With optB88-vdW, we obtain for the (10-10) surface of TaWN [P31m] (18.0 Å film) a calculated band gap E$_{g}$ of 0.00 eV. Calculations on Zr5Fe4Co [P4/mmm] with PBEsol yield a calculated band gap E$_{g}$ of 0.00 eV. With HSE12s, we obtain for the (11-20) surface of Zr2W2C3 [R-3m] (7.8 Å film) a calculated band gap E$_{g}$ of 0.00 eV. With PBEsol, we obtain for the (100) surface plane of tetragonal Zn$_{4}$Cu$_{4}$Ca [I4/m, #87] (8.2 Å film) a calculated band gap E$_{g}$ of 0.00 eV. Calculations on a slab model of the (101) surface of Al$_{3}$Fe$_{2}$Mn (about 8 Å thick ({310} on the underlying cubic axes)) with PBEsol+DMFT yield a calculated band gap E$_{g}$ of 0.00 eV. With r²SCAN, we obtain for La8PdSn2 [C2/m] (remark: doubtful: it relaxed to a cell whose proportions differ from the given one's by over 8%) a calculated band gap E$_{g}$ of 0.00 eV. With HISS+SOC, we obtain for a slab model of the (100) surface of Zn$_{8}$Ir (about 8 Å thick ({110} on the underlying cubic axes), with Hg for the outermost Zn) a calculated band gap E$_{g}$ of 0.00 eV. Calculations on the (10-10) surface plane of hexagonal Y$_{3}$Ca [P6$_{3}$/mmc, #194] (12.6 Å film) with HSE06 yield a calculated band gap E$_{g}$ of 0.00 eV. Calculations on monoclinic FePTe [P2$_{1}$/c, #14] with LDA yield a calculated band gap E$_{g}$ of 0.67 eV. In the lab, WSSe (P3m1) shows an optical gap of 1.9 eV (film, 1 layer, 0 K, photoluminescence). With TASK, we obtain for a 2D form of orthorhombic WSSe [Pmma, #51] (1 layer) a calculated band gap E$_{g}$ of 1.88 eV. Calculations on monoclinic Al$_{8}$Ni$_{4}$RhCo [P2/m, #10] with PBEsol yield a calculated band gap E$_{g}$ of 0.00 eV. Experiment gives bulk GaCo2Fe (Fm-3m) a band gap of 0 eV (metallic, no gap). Calculations on the (110) surface plane of cubic GaCo$_{2}$Fe [Fm-3m, #225] (4.0 Å film) with PBEsol yield a calculated band gap E$_{g}$ of 0.00 eV. With HSE12, we obtain for the (001) surface plane of orthorhombic Al$_{4}$CrHf [Pmma, #51] (6.6 Å film) a calculated band gap E$_{g}$ of 0.00 eV. With HSE06@PBE, we obtain for the (100) surface plane of monoclinic ordered PbS$_{0.5}$Se$_{0.25}$Te$_{0.25}$ [C2/m, #12] (14.0 Å film) a calculated band gap E$_{g}$ of 1.71 eV. With PBEsol, we obtain for the (100) surface plane of monoclinic ZnLiKTe$_{2}$ [C2/m, #12] (12.0 Å film) a calculated band gap E$_{g}$ of 1.51 eV. With HISS+SOC, we obtain for orthorhombic Ga$_{2}$Ca$_{5}$N$_{4}$ [Cmce, #64] a calculated band gap E$_{g}$ of 0.00 eV.